Crystal	Symmetry	System	Theory	Calculated band gap [eV]	experiment
barium nickelate (BaNiO3)	P6_3mc, No. 186	+2% biaxial strain in the (10-10) plane	hybrid DFT (HSE06)	3.07	-
cesium uranate (Cs2UO4)	Cmmm, No. 65	-	r2SCAN+D4	2.22	-
Pb2SnHf3O9	Cmmm	-	evGW@r2SCAN	2.81	-
Hf4GaO8 (hafnium gallium oxide)	F-43m, No. 216	-1.5% biaxial strain in the (001) plane	HSE03	0.00	-
intermetallic PdCu3Au	Cm, No. 8	at 12 GPa	DFT (r2SCAN)	0.00	-
Au6Ge5	C2/m	-	hybrid DFT (HSE06)	0.00	-
intermetallic AgInGa5	P4/mmm, No. 123	-2.4% biaxial strain in the (110) plane	hybrid DFT (HSE06)	0.00	-
KLaSn2O6 (potassium lanthanum tin oxide)	P4/mmm, No. 123	+1.2% uniaxial strain along [100]	HSE06@PBE	3.08	-
intermetallic Mn2Fe3Co2Pt	C2/m, No. 12	+3.6% uniaxial strain along [001]	DFT (PBEsol)	0.00	-
VMnGaC (vanadium manganese gallium carbide)	P-6m2, No. 187	-	DFT (r2SCAN)	0.00	-
intermetallic Au2AgZn	P4/mmm, No. 123	-	DFT (LDA)	0.00	-
C10H4F3NO2S	P2_1/c, No. 14	at 2 GPa	rVV10	2.57	-
SrAsH	R3m	-	DFT (PBEsol)	0.44	-
C18H12N4	P-1, No. 2	at 0.5 GPa	PBEsol+D3(BJ)	1.55	-
C8H18N4O6	P2_1/c, No. 14	at 2 GPa	DD-PBE0	7.03	-
Fe2Pt2Ni3	Cmmm	+0.5% uniaxial strain along [100]	DFT (r2SCAN)	0.00	-
molybdenum diphosphide (MoP2)	C2/m, No. 12	-1.2% uniaxial strain along [001]	DFT (r2SCAN)	0.00	unstrained MoP2 (orthorhombic Cmc21): band gap = 0 eV (metallic, no gap)
PCl5	P21/c	-	rVV10	1.93	-
La2InO2 (lanthanum indium oxide)	I4/mmm, No. 139	-	hybrid DFT (HSE06)	0.00	-
Ti3Si5C8	P3m1, No. 156	+2% biaxial strain in the (11-20) plane, other dimensions held	hybrid DFT (HSE06)	1.39	-
SnCd2S2Te	P-3m1, No. 164	on the lattice of Pb2SnS2Te	hybrid DFT (HSE06)	0.30	-
CrGa	Pm-3m	-	AM05	0.00	-
Na2MnF6 (sodium manganese fluoride)	P-31m, No. 162	spins ferromagnetic	GW (G0W0 from r2SCAN)	7.12	-
SbSeBr	P3m1	-	HSE06+D3	1.43	SbSeBr (SbSI type, Pnma): band gap = 1.84 eV